First-principles data

formula  space group  case  observed  method  remark  result
SnCdSi₂O₆  C2/c  neutral Sn on the Cd site (Sn_Cd), 40-atom cell  -  PBEsol  -  computed maximum gap around the Fermi energy 2.625 eV; computed highest occupied to lowest unoccupied eigenvalue gap 2.625 eV
MnS  R3̄m  -  -  RPBE  -  computed maximum gap around the Fermi energy 0.830 eV; computed highest occupied to lowest unoccupied eigenvalue gap 0.830 eV
GaTe  -  neutral Te on the Ga site (Te_Ga) in a sheet, 36-atom cell  -  PBEsol  -  computed maximum gap around the Fermi energy 0.472 eV; computed highest occupied to lowest unoccupied eigenvalue gap 0.000 eV
SnSi₆Ge₇  R3  neutral Sn on the Si site (Sn_Si) (site 1 of 2), 28-atom cell  -  HSEsol  -  computed maximum gap around the Fermi energy 1.047 eV; computed highest occupied to lowest unoccupied eigenvalue gap 1.047 eV
WHfLa₂O₈  Pc  neutral La vacancy (V_La) (site 1 of 2), 24-atom cell  -  PBE  -  computed maximum gap around the Fermi energy 2.118 eV; computed highest occupied to lowest unoccupied eigenvalue gap 0.286 eV
Sc₅Y₂N₇  R3̄m  O at the N position (O_N) (site 1 of 4), 4.76% O  -  r2SCAN  -  computed maximum gap around the Fermi energy 0.484 eV; computed highest occupied to lowest unoccupied eigenvalue gap 0.000 eV
ZnHg₂Mg₃S₆  P3m1  Li at the Hg position (Li_Hg) (site 1 of 2), 1 in 6  -  r2SCAN+D3(BJ)  doubtful  computed maximum gap around the Fermi energy 1.510 eV
InRbS₂  I4/mcm  neutral S vacancy (V_S), 32-atom cell  -  HSE06@PBE  -  computed maximum gap around the Fermi energy 2.174 eV; computed highest occupied to lowest unoccupied eigenvalue gap 2.174 eV
AlGa₅N₆  Cm  neutral interstitial Cu atom (Cuᵢ), 36-atom cell  -  LDA  -  computed maximum gap around the Fermi energy 1.978 eV; computed highest occupied to lowest unoccupied eigenvalue gap 0.000 eV
VGaC₂  Cm  -  -  HSEsol  -  computed maximum gap around the Fermi energy 0.764 eV; computed highest occupied to lowest unoccupied eigenvalue gap 0.764 eV
ZnCdSe₂  R3m  under +2% of biaxial strain in the (0001) plane ({111} on the underlying cubic axes)  unstrained ZnCdSe2 (alloy, F-43m): band gap 2.1 eV (experimental value quoted from Adachi's 2009 compilation)  PBE+D3(BJ)  -  computed maximum gap around the Fermi energy 0.664 eV; computed highest occupied to lowest unoccupied eigenvalue gap 0.664 eV
Mg₂GeSiN₄  Pc  -  -  HSEsol  -  computed maximum gap around the Fermi energy 4.531 eV; computed highest occupied to lowest unoccupied eigenvalue gap 4.531 eV
Ta₂O₅  Cmmm  neutral O vacancy (V_O) (site 1 of 3), 28-atom cell  undoped Ta2O5 (Amm2): band gap 4.0 eV (powder, diffuse reflectance)  PBEsol  doubtful: the moment doesn't fit the electron count, so bands are partly filled on this k-mesh  computed maximum gap around the Fermi energy 2.240 eV; computed highest occupied to lowest unoccupied eigenvalue gap 0.000 eV
ilmenite-type MgSnO3  R-3  Cu substituting for Mg, 1 in 8  MgSnO3 (phase not stated): optical gap 3.38 eV (film, direct allowed, spray-deposited from 1:1 Mg:Sn solution, annealed at 500 C, Tauc plot)  HSE06  doubtful  computed maximum gap around the Fermi energy 3.204 eV
Mo₂W₂S₅Se₃  P3m1  Br at the Se position (Br_Se) (site 2 of 3), 1 in 9  -  vdW-DF-cx  -  computed maximum gap around the Fermi energy 0.256 eV; computed highest occupied to lowest unoccupied eigenvalue gap 0.000 eV
ZnMgO₂  P3m1  neutral interstitial Cu atom (Cuᵢ), 36-atom cell  ZnMgO2 (alloy, P63mc): band gap 4.5 eV (film)  PBEsol  -  computed maximum gap around the Fermi energy 1.547 eV; computed highest occupied to lowest unoccupied eigenvalue gap 0.000 eV